Computed values

- Bi₂In₅ (No. 12): r²SCAN volume 29.6 Å³/atom
- BaAg2GeTe4 (I222): r²SCAN volume 33.2 Å³/atom
- alpha-Bi₂O₁₁Ti₄: HSE06 volume 12.2 Å³/atom [experiment: volume 12.19 Å³/atom (diffraction)]
- Co₅Si (No. 59): r²SCAN volume 10.8 Å³/atom
- Cu₂GaSe₃ (No. 9): HSE06 volume 21.6 Å³/atom
- gamma-GeMg₂O₄: PBE0 volume 10.0 Å³/atom [experiment: volume 10.01 Å³/atom (diffraction)]
- Co2Si (Amm2): r²SCAN volume 10.7 Å³/atom [experiment: Co2Si (Pnma): volume 10.89 Å³/atom (diffraction)]
- Ga₂MgN₄Si (No. 121): HSE06+D3 volume 10.7 Å³/atom
- CaO₈P₂V (No. 12): r²SCAN+U volume 11.9 Å³/atom
- Mg₂O₃Zn (No. 164): r²SCAN+U volume 9.4 Å³/atom
- Ca₇Hf₁₂HgO₃₂ (No. 8): r²SCAN volume 14.1 Å³/atom
- Ba₉Ca₁₇MgO₂₇ (No. 156): r²SCAN0 volume 15.7 Å³/atom